Computed values

Within PBEsol, orthorhombic germanium dioxide (GeO₂) (Pna2₁, #33) (+1% uniaxial strain along [100], other dimensions held) (remark: without LO-TO splitting) is found to have a highest zone-center phonon of 909 cm-1. Experiment gives unstrained GeO2 (rutile-type, P42/mnm) a highest zone-centre phonon of 873 cm⁻¹ (300 K, micro-Raman spectroscopy).

tetragonal W₃Mo₅ (P4/mmm, #123) was studied in MACE-MPA-0 (machine-learned potential) (remark: without LO-TO splitting), where its highest zone-center phonon equals 254 cm-1.

Within PBEsol+SOC, tetragonal Ag₃Pd (I4/mmm, #139) is found to have a density of states within about 0.2 eV of the Fermi level of 0.296 states/eV per atom.

Within EAM (force field), cubic FePd₇ (Fm3̄m, #225) (remark: without LO-TO splitting) is found to have a highest zone-center phonon of 228 cm-1.

monoclinic InGaS₂Se (Cm, #8) (+0.75% biaxial strain in the (001) plane) was studied in MACE-MPA-0 (machine-learned potential) (remark: without LO-TO splitting), where its highest zone-center phonon equals 307 cm-1.

Within SevenNet-0 (machine-learned potential), ZnSiF6 (Fm-3m) is found to have a volume of 13.1 Å³/atom.

Within r2SCAN, BaSrCuZn (R3m) (on the lattice of BaSrPtZn) is found to have a resistivity from phonons at 300 K (in the basal plane) of 35.74 μΩ cm, a resistivity from phonons at 300 K (along c) of 42.38 μΩ cm, an electron-phonon coupling constant λ of 0.405 and an electrons' mean free path at 300 K of 5.644 nm.

tetragonal ZrPt₅As (P4/mmm, #123) was studied in r2SCAN+rVV10, where its formation energy equals -0.76 eV/atom.